| crystal | space group | system | method | remark | atomic volume [Å3/atom] | measured |
|---|---|---|---|---|---|---|
| bcc Cu | - | - | MACE-MPA-0 (machine-learned potential) | - | 12.1 | Cu (Fm-3m): volume 11.60 Å³/atom (diffraction) |
| Al2 As1 Ga4 P5 | No. 25 | P = 1 GPa | GFN1-xTB (tight binding) | - | 21.9 | - |
| cubic CaRuO3 | - | - | PBE | not the ground state | 12.0 | CaRuO3 (Pnma): volume 11.29 Å³/atom (diffraction) |
| La2 Li1 Ni1 Sb4 | No. 115 | under biaxial strain of +1% in the (100) plane | MACE-MPA-0 (machine-learned potential) | - | 25.8 | - |
| ordered Cd0.75Zn0.25S0.75Se0.25 | No. 160 | under biaxial strain of +1.6% in the (10-10) plane | PBEsol | - | 24.4 | - |
| Na1 O1 | No. 131 | - | MACE-MPA-0 (machine-learned potential) | - | 17.2 | Na1 O1 (P-62m): volume 12.48 Å³/atom (diffraction) |
| ordered Al0.5Ga1.5O3 | No. 8 | - | PBE | - | 10.7 | - |
| Nb1 O10 Ta2 V1 | No. 6 | under uniaxial strain of +2% in the [100] direction | r2SCAN | - | 13.6 | - |
| B1 N6 Sc5 | No. 156 | - | PBE | - | 13.3 | - |
| Hf4 N3 | No. 139 | - | PET-OMat-S (machine-learned potential) | - | 13.3 | - |
| O3 Pb1 Sn1 | No. 155 | - | PBEsol | - | 14.8 | O3 Pb1 Sn1 (Fd-3m): volume 15.39 Å³/atom (diffraction) |
| ordered Sr0.5Ca0.5TiO3 | No. 44 | - | PBEsol | - | 11.5 | - |
| Pb6 S5 Se1 | No. 164 | - | PET-OMat-S (machine-learned potential) | - | 27.5 | - |
| Nb1 P1 | No. 109 | under biaxial strain of -3% in the (110) plane | PET-OMat-S (machine-learned potential) | - | 15.4 | - |
| Ge3 Hf3 N8 | No. 174 | under biaxial strain of -1% in the (0001) plane | PET-OMat-S (machine-learned potential) | - | 14.7 | - |
| ordered In0.25Ga0.5Al0.25As | No. 160 | under uniaxial strain of -1% in the [0001] direction | PBE+D4 | - | 24.2 | - |
| Au1 Mn1 Sb1 | No. 216 | - | revPBE | not the ground state | 23.0 | volume 21.58 Å³/atom (diffraction) |
| Cd2 Hg3 Mg1 Te6 | No. 156 | - | SevenNet-l3i5 (machine-learned potential) | - | 36.5 | - |
| Si1 Ta1 | No. 194 | P = 4.5 GPa | r2SCAN | - | 20.0 | - |
| WMo3N4 | P-3m1 | -1.5% uniaxial strain along [0001] | r2SCAN | - | 10.0 | - |
| O4 Ti1 W1 | No. 65 | under biaxial strain of -1% in the (010) plane | PBE | - | 10.9 | - |
| Hf2ZrNbSi4 | Pmmm | at 12 GPa | PBE | - | 15.9 | - |
| ordered Hf0.5Ti0.5N | No. 156 | under uniaxial strain of -1% in the [1-100] direction | MACE-MPA-0 (machine-learned potential) | - | 10.6 | - |
| hexagonal close-packed Ru | - | P = 12 GPa | GFN1-xTB (tight binding) | - | 13.4 | Ru (P63/mmc) at ambient pressure: volume 13.55 Å³/atom (diffraction) |
| S1 Zr1 | No. 129 | - | PBEsol | - | 17.2 | volume 19.88 Å³/atom (diffraction) |
| V4W4SnSi3 | P-43m | - | PET-OMat-S (machine-learned potential) | - | 18.1 | - |
| Mo2 N4 Nb1 Zr1 | No. 10 | - | PET-OMat-S (machine-learned potential) | - | 10.9 | - |
| Al4 Ga1 In1 N6 | No. 156 | P = 2.5 GPa | PBEsol | - | 11.3 | - |
| Al6 As2 P1 Sb3 | No. 156 | under biaxial strain of +0.75% in the (0001) plane | PET-OMat-S (machine-learned potential) | - | 26.6 | - |
| Bi1 Li2 S4 Sb1 | No. 51 | P = 1 GPa | r2SCAN | - | 20.4 | - |
| Ag1 F6 Fe1 K2 | No. 225 | - | CHGNet 0.3.0 (machine-learned potential) | not the ground state | 16.8 | - |
| Ag2 Co1 Mn1 O3 | No. 19 | - | PBE+U | - | 15.2 | - |